TPSS predicts that monoclinic YLuSi2O7 (C2) has an electron effective mass of 0.47 electron masses. PBEsol gives tetragonal Hf3ZrO8 (P-4m2) (+1.6% (100) biaxial strain, out-of-plane dimension fixed) an electron effective mass of 0.95 electron masses. r2SCAN gives Na2GeO3 (Cmc21) (+3% biaxial strain in the (001) plane) an electron effective mass of 0.43 electron masses. PBEsol predicts that trigonal KAgI2 (P-3m1) has an electron effective mass of 0.24 electron masses. GLLB-SC predicts that a sheet of HfZrS4 (+2% uniaxial strain in its plane, at right angles to a shortest lattice vector) (remark: doubtful) has an electron effective mass of 0.51 electron masses. r2SCAN gives orthorhombic ScInN2 (Pmmm) (remark: doubtful) an electron effective mass of 0.38 electron masses. r2SCAN+D3(BJ)-ATM predicts that fluorite-type SrCl2 (Fm-3m) (under biaxial strain of -2% in the (001) plane) (remark: doubtful) has an electron effective mass of 0.71 electron masses. PBE gives tetragonal MgGeO2 (P4mm) (external pressure of 6 GPa) an electron effective mass of 0.96 electron masses. PBEsol gives monoclinic SnSi7C8 (Cm) (under +3% shear between [001] and [010]) an electron effective mass of 0.35 electron masses. PBEsol gives rhombohedral Ge3Si3N8 (R3) (under +1.5% shear between [0001] and [11-20]) an electron effective mass of 0.36 electron masses. PBE+D3(BJ) gives sinoite (Si2N2O) (under biaxial strain of +1% in the (001) plane) an electron effective mass of 0.45 electron masses. rVV10 gives orthorhombic B2NP (Amm2) (external pressure of 2 GPa) an electron effective mass of 0.43 electron masses. mBJ predicts that monoclinic MgCdZn4O6 (Cm) (uniaxial strain ∥ [010]: -2.4%) has an electron effective mass of 0.36 electron masses. GLLB-SC gives tausonite (SrTiO3) (under biaxial strain of -4.5% in the (111) plane) an electron effective mass of 0.67 electron masses. As measured, SrTiO3 (Pm-3m) has an electron mass of 1.5 mₑ (a cyclotron mass, at a low temperature, by quantum oscillations, on electron-doped single crystals). PBE predicts that monoclinic Cd4SSeTe2 (Pm) (external pressure of 1.5 GPa) has an electron effective mass of 0.06 electron masses. PBE gives clinoenstatite (MgSiO3) (P21/c) (+3.38% shear strain between [010] and [001]) an electron effective mass of 0.42 electron masses.